Computed values

LiTlMn2Br6 in C2/c; r2SCAN+U+rVV10; average volume per atom 31.6 Å³/atom
ordered NiSe₀.₅S₀.₅ in I4̄2d; DFT (r2SCAN); average volume per atom 16.9 Å³/atom
AlGa₆Ag₂ in R3; DFT (r2SCAN); average volume per atom 18.0 Å³/atom
Zn₂Zr in P6/mmm; DFT (r2SCAN); average volume per atom 17.0 Å³/atom; vs measured: Zn2Zr (Fd-3m): volume = 16.86 Å³/atom (diffraction)